Simulation summary

crystal  symmetry  system  method  remark  result  observed
cadmium magnesium sulfide (Cd$_{2}$MgS$_{3}$)  P3m1, trigonal  -  PBEsol  -  V/N 24.0 Å^3/atom  -
SbB$_{3}$N$_{4}$  Imm2, orthorhombic  external pressure of 3 GPa  rVV10  -  V/N 12.5 Å^3/atom  -
ordered GaP$_{0.4}$As$_{0.4}$Sb$_{0.2}$  I$\bar{4}$m2, tetragonal  -  SCAN  doubtful: it includes the strain energy of another functional's geometry  E$_{form}$ -0.33 eV/atom  -
B1 SiC  -  -  PET-MAD-S 1.6 (machine-learned potential)  doubtful: it includes the strain energy of another functional's geometry  ΔE (vs. R$\bar{3}$m phase) -63.89 meV per atom  -
Mg$_{2}$HgSTe$_{2}$  P3m1, trigonal  -  PET-MAD-S 1.6 (machine-learned potential)  -  lowest optical-branch frequency at the BZ center (negative for an imaginary mode) 26.70 cm-1  -
PrRh3C2  P6/mmm  -  LDA  doubtful  average DOS within approximately ±0.2 eV of the Fermi level 1.970 states/eV per atom  -
BiF3  Fm-3m  -  PET-MAD-S 1.6+D3(BJ) (machine-learned potential)  -  V/N 11.5 Å^3/atom  volume = 12.10 Å³/atom (295 K, diffraction)
B20 MnSi  P2$_{1}$3, cubic  -  PBE  -  magnetic moment per atom 0.46 μ_B/atom  saturation moment per atom = 0.2 μB (below Curie temperature)